Computed values

Compound  Symmetry  System  experiment  Method  Remark  Result
orthorhombic InS  -  -  volume 23.29 Å³/atom (diffraction)  DFT-PBEsol  -  V/N 23 Å³ per atom
BeZn2S3  P3m1, #156  neutral Zn vacancy (site 1 of 2), pure-element reservoirs, 24-atom supercell  -  DFT-r2SCAN  -  defect formation enthalpy ΔHf 4.3 eV
ScPt3  -  slab cut parallel to the (111) plane, thickness ≈ 9 Å, La substituted for the outermost Sc  -  DFT-PBE  -  ⟨dNN⟩ 2.807 Å; vertical height h between the lowest and highest atoms 8.287 Å; nearest-neighbour separation between a substitutional atom and the host film 2.918 Å
TaW3Si8  Fmmm, #69  neutral W vacancy (site 1 of 2), supercell of 24 atoms  -  DFT-r2SCAN  -  average DOS within approximately ±0.4 eV of the Fermi level 0.281 states/eV per atom
CdS  -  slab cut parallel to the (11-20) plane, with a thickness of about 8 Å  -  DFT-PBE  -  EA 4.1 eV
Na2Ag3Cl5  C2/m  -  -  HSEsol  -  calculated bandgap 3.1 eV
Si2CGe  Cm  (010) surface, 8.6 Å film  -  DFT-PBEsol  doubtful: it includes the strain energy of another functional's geometry  surface energy σ 1.1 J/m2
NbN  I41md, #109  -  NbN (hexagonal epsilon-NbN, P63/mmc): Poisson's ratio 0.272 (ceramic, 300 K, ultrasonic interferometry), longitudinal speed of sound 8.77 km/s (ceramic, 300 K, ultrasonic interferometry), transverse speed of sound 4.91 km/s (ceramic, 300 K, ultrasonic interferometry); NbN (phase not stated): Debye temperature 309 K  SevenNet-0 (machine-learned potential)  -  C44 128.6 GPa; Poisson's ratio (Voigt–Reuss–Hill average) 0.298; polycrystalline longitudinal sound velocity 7.913 km s⁻¹; vt (polycrystal) 4.242 km s⁻¹; θD from the mean sound velocity 632.7 K
K4ZnCSe  R3m, #160  (11-20)-oriented surface, slab thickness = 13.8 Å  -  DFT-PBE  doubtful  WF 2.4 eV
TlSe-type TlInTe2  -  -  -  DFT-PBE  doubtful  ε∞ (isotropic average) 12.49; zero-frequency electronic refractive index (directional average) 3.534
KLaHf2O6  Imm2, #44  (100)-oriented surface, slab thickness = 8.8 Å  -  DFT-PBEsol  doubtful: the cells may differ in a second way, such as a distortion that only some of them made, so their differences needn't come from the stated change  ionization energy 6.0 eV
TiW  Cmmm, #65  -  -  DFT-PBEsol  -  average DOS within approximately ±0.2 eV of the Fermi level 1.345 states/eV per atom; Fermi velocity averaged over the Fermi surface 4.155 10⁵ m/s
SnGeSeTe  R3m, #160  (11-20)-oriented surface, slab thickness = 4.2 Å  -  DFT-PBEsol  -  surface energy σ 0.3 J/m2
Li3AsO4  Pmn21, #31  neutral O vacancy (site 3 of 3), pure-element reservoirs, 32-atom supercell  -  MACE-MPA-0+D3(BJ) (machine-learned potential)  -  defect formation enthalpy ΔHf 3.6 eV
NiRuCuAl  F-43m, #216  Ga-for-Ni substitution, 1 out of 8  -  DFT-PBE  -  net spin magnetization integrated over the cell 4.345 μB; maximum site-projected spin moment 0.374 μB
GeSi2C2Sn  Imm2, #44  (100)-oriented surface, slab thickness = 4.7 Å  -  DFT-PBEsol  -  ⟨dNN⟩ 2.005 Å; z_max − z_min of the slab's atomic positions 3.485 Å; shortest interatomic distance d_min 1.800 Å
HfSnSe4  P2/m  sheet, 2 layers  -  r2SCAN+D3(BJ)  -  WF 6.2 eV
delta-TiN  -  -  -  DFT-PBEsol  -  average DOS within approximately ±0.2 eV of the Fermi level 0.401 states/eV per atom; Fermi velocity averaged over the Fermi surface 7.365 10⁵ m/s
VNbO4  I-4m2, #119  (100)-oriented surface, slab thickness = 7.7 Å  -  DFT-PBE  -  net magnetization 0.3 μ_B/atom
SiH  P-3m1, #164  atomically thin sheet, 1L nanosheet  -  r2SCAN+D3(BJ)  -  calculated bandgap 2.5 eV
Pt2S2SeTe  P3m1, #156  neutral Pt self-interstitial, supercell of 24 atoms  -  DFT (LDA)  -  average DOS within approximately ±0.4 eV of the Fermi level 0.337 states/eV per atom
ordered WSe1.5Te0.5  C2/m, #12  atomically thin sheet, 1L nanosheet  -  LAK  -  hole effective mass (harmonic mean over directions) 0.425 m_0
hexagonal NiSb  -  -  formation enthalpy -66.2 kJ/mol (γ)  DFT-PBE  -  formation enthalpy -0.3 eV atom⁻¹
IrPtSi2  Pmc21, #26  neutral Si vacancy (next to 4 Ir, 2 Pt and 2 Si), supercell of 32 atoms  -  DFT-PBEsol  -  average DOS within approximately ±0.4 eV of the Fermi level 0.267 states/eV per atom